First-principles data

Cs₂HgCl₄ (No. 4) by PBEsol → volume per atom 35.8 Å3/atom; vs measured: Cs2HgCl4 (Pnma): volume 35.38 Å³/atom (diffraction)